First-principles data

When Ga3In3S2Se4 in Cm (-2% axial strain in the [100] direction) is calculated with r2SCAN+D3(BJ), the a-axis lattice constant is 16.33 angstrom, the lattice parameter b is 3.821 angstrom, the unit-cell parameter c is 11.98 angstrom, the density is 5.017 g/cm³, the mean distance to the closest neighbouring atom is 2.471 angstrom and the min. Se–1NN distance is 2.432 angstrom.
When CrPO5 in P4/n is calculated with r2SCAN meta-GGA, the magnetic moment per atom is 0.1 Bohr magnetons per atom.
When the Pt-Ni-Cu-Al compound PtNiCu2Al4 in Pmm2 is calculated with PET-OMat-S (machine-learned potential), the wavenumber of the lowest-lying optical phonon at the Brillouin zone centre (negative if imaginary) is 63.73 1/cm.
We ran Stillinger-Weber (force field) on the zinc selenide ZnSe (-1% (001) biaxial strain) and found that its strain energy per atom is 1.291 meV atom⁻¹ and its half-trace of the in-plane stress tensor (compression negative) is -0.910 GPa.
Experiment gives GaPO4 (P3121) a band gap of 7.1 eV. When low-cristobalite GaPO4 is calculated with SCAN, the calculated energy gap is 4.9 eV.
We ran LDA (VWN) on NbSbBr in P3m1 and found that its density of states within about 0.2 eV of the Fermi energy is 0.661 states/eV per atom and its average v_F is 3.679 10⁵ m/s.
When the ruthenium molybdenum silicide RuMo3Si8 in Cmmm is calculated with DFT (PBEsol), the density of states within about 0.4 eV of the Fermi energy is 0.342 states/eV per atom.
We ran DFT (PBEsol) on ordered Sn0.375Si0.125Ge0.5 in P3m1 and found that its calculated energy gap is 0.0 eV.
When the W-Co compound WCo in P-6m2 (in the WRu lattice) is calculated with SevenNet-0 (machine-learned potential), the B_0 is 89 GPa.
We ran PET-OMAD-S (machine-learned potential) on HfTiCN in Cm (+1.5% axial strain in the [010] direction) and found that its atomic volume is 11 Å³ per atom.
When LiNO3 in R-3c (+2.25% [11-20] uniaxial strain, lateral dimensions fixed) is calculated with DFT (PBEsol), the static dielectric constant κ is 8.
We ran DFT (PBEsol) on CsSnI2Br perovskite in P4/mmm (-0.75% uniaxial strain along [100]) and found that its atomic volume is 44 Å³ per atom.